Task: estimate the evGW@r2SCAN result for NbBiSn₂O₆ (R3, No. 146).
Answer: theoretical minimum vertical band gap 4.296 eV

Q: What does BLYP give for InCdSbS (R3m, No. 160)?
A: The arithmetic mean of the Voigt and Reuss shear moduli is 17.76 GPa, the E_Hill is 46.20 GPa, the C11 is 65.22 GPa, the C12 is 26.57 GPa, the C13 is 23.03 GPa and the C33 is 72.13 GPa.

Q: What does DFT-r2SCAN give for Co₂MnB₄ (Immm, No. 71) (spins up-down-up-down) (remark: doubtful)?
A: The cell volume per atom is 7.6 A^3/atom.

Q: What does DFT-HSE06 give for MgYAu2 (Amm2)?
A: The D(E) averaged from about 0.2 eV below to about 0.2 eV above E_F is 0.450 states/eV per atom, the avg. Fermi velocity v_F is 6.029 10⁵ m/s, the arithmetic mean of the Voigt and Reuss shear moduli is 23.01 GPa, the E_Hill is 62.73 GPa, the energy difference ΔE with respect to the P63/mmc phase is 105.4 meV/atom and the polycrystalline Poisson's ratio ν (Hill average) is 0.363.

Q: What does MS-B86bl give for Ni₂CrHg₅O₈ (P4/mmm, No. 123)?
A: The D(E) averaged from about 0.4 eV below to about 0.4 eV above E_F is 0.179 states/eV per atom, the electron spin polarization in an energy window around E_F is 3.23 % and the largest local magnetic moment (spin contribution) is 2.855 Bohr magnetons.

Q: What does DFT-PBEsol give for palladium trifluoride (R3̄c, No. 167)?
A: The theoretical E_gap is 0.00 eV.

Q: What does Stillinger-Weber (force field) give for cadmium sulfide (P4₂/mnm, No. 136)?
A: The cell volume per atom is 27.3 A^3/atom.
Measurements on CdS (F-43m) find a volume of 24.81 Å³/atom (diffraction).

Task: estimate the mBEEF result for TaIr3Ga2 (P4/mmm) (at 5 GPa).
Answer: D(E) averaged from about 0.2 eV below to about 0.2 eV above E_F 0.246 states/eV per atom

Task: estimate the DFT-r2SCAN result for HfN (P63/mmc) (-2.25% uniaxial strain along [0001]).
Answer: D(E) averaged from about 0.2 eV below to about 0.2 eV above E_F 0.228 states/eV per atom, strain energy per atom 10.36 meV/atom and uniaxial tensile stress (negative in compression) -13.00 GPa

Task: estimate the vdW-DF-C09 result for SnPtSe₃ (C2/m, No. 12) (+3.6% shear strain between [100] and [010]).
Answer: theoretical minimum vertical band gap 0.816 eV

Task: estimate the HSE06+D3(BJ) result for C₂₆H₁₀N₄Se₄ (P1̄, No. 2) (on the lattice of C26H10N4S4).
Answer: theoretical E_gap 0.73 eV

Task: estimate the DFT-PBEsol result for Co₅Ir₃ (Pmm2, No. 25).
Answer: cell volume per atom 11.8 A^3/atom